Formula & Symmetry & System & experiment & Method & Remark & Result \\
\hline
AuTlBr4 & C2/m & - & - & CAM-B3LYP & - & theoretical direct gap E$_{g}$,dir 4.341 eV \\
Al$_{4}$As$_{2}$InP$_{3}$ & Imm2, No. 44 & - & - & GFN1-xTB (tight binding) & - & lowest zone-center optical phonon frequency (negative if imaginary) 54.72 cm⁻¹ \\
BiMn$_{4}$Ni$_{4}$Sb$_{3}$ & P$\bar{4}$3m, No. 215 & - & - & r²SCAN & doubtful & spin polarisation in the vicinity of the Fermi level 53.30 % \\
MoS$_{4}$Sn & Cm, No. 8 & - & - & optB88-vdW & - & theoretical VBM–CBM gap 0.0 eV \\
NbRu$_{3}$ & I4/mmm, No. 139 & - & - & r²SCAN & - & V/N 15 Å³/atom \\
Ba$_{3}$Ca & Cmmm, No. 65 & - & - & r²SCAN & - & V/N 59 Å³/atom \\
ClIPb & P3m1, No. 156 & - & - & rVV10 & - & V/N 36 Å³/atom \\
RuW & Cmmm, No. 65 & - & - & MACE-MPA-0 (machine-learned potential) & - & V/N 15 Å³/atom \\
L21 AlCo$_{2}$Nb & - & biaxially strained by -0.8% in the (001) plane & - & MACE-MPA-0 (machine-learned potential) & - & V/N 13 Å³/atom \\
Hf$_{2}$Se$_{3}$Te$_{3}$Ti & P3m1, No. 156 & - & - & HSE06+D3(BJ) & - & average DOS within approximately ±0.2 eV of the Fermi level 0.182 states/eV per atom \\
Al$_{3}$AsGaN$_{3}$ & Pm, No. 6 & - & - & PET-OMat-S (machine-learned potential) & without LO-TO splitting & ω$_{max}$(Γ) 714 cm⁻¹ \\
CoPTi$_{2}$ & Amm2, No. 38 & - & - & vdW-DF-cx & - & E$_{form}$ -0.9 eV/atom \\
SiC & Imm2 & +1.5% biaxial strain in the (001) plane & unstrained SiC (3C (zinc blende), F-43m): highest zone-centre phonon 797.5 cm⁻¹ (292 K, FTIR reflectance) & r²SCAN & without LO-TO splitting & ω$_{max}$(Γ) 845 cm⁻¹ \\
AlGa$_{2}$N$_{4}$Y & I$\bar{4}$, No. 82 & - & - & HSE06 & - & electron effective mass 0.26 m_0 \\
Cd$_{2}$S$_{3}$Se$_{3}$Zn$_{4}$ & P3m1, No. 156 & - & - & DD-PBE0 & - & theoretical direct gap E$_{g}$,dir 1.798 eV \\
C$_{7}$Si$_{4}$Ti$_{3}$ & R3m, No. 160 & biaxially strained by +2% in the (10$\bar{1}$0) plane & - & PBEsol & - & theoretical direct gap E$_{g}$,dir 1.074 eV \\
Al$_{5}$InP$_{6}$ & R3, No. 146 & - & - & GFN1-xTB (tight binding) & - & V/N 22 Å³/atom \\
Au2CS3 & P21/m & - & - & r2SCAN+D3(BJ) & - & lowest zone-center optical phonon frequency (negative if imaginary) 20.77 cm⁻¹ \\
CN$_{3}$NbTa$_{3}$ & Pm, No. 6 & - & - & LDA & - & E$_{form}$ -1.3 eV/atom \\
Cd$_{3}$Ge$_{2}$MgRh$_{4}$ & Cm, No. 8 & - & - & r²SCAN & - & E$_{form}$ -0.4 eV/atom \\
Ag$_{6}$AsO$_{8}$Sb & P23, No. 195 & - & - & HISS & doubtful & theoretical VBM–CBM gap 1.9 eV \\
CCr$_{3}$NV & Imm2, No. 44 & - & - & r²SCAN & without LO-TO splitting & ω$_{max}$(Γ) 752 cm⁻¹ \\
Lu2Al2GaN5 & R-3m & -3.6% uniaxial strain along [1-100], other dimensions held & - & PBEsol & - & E(ε) − E(0) 18.30 meV/atom; uniaxial stress (tension positive) -16.11 GPa \\
Li$_{3}$NbSe$_{3}$Te & R3m, No. 160 & - & - & PBEsol & - & electron effective mass 1.51 m_0 \\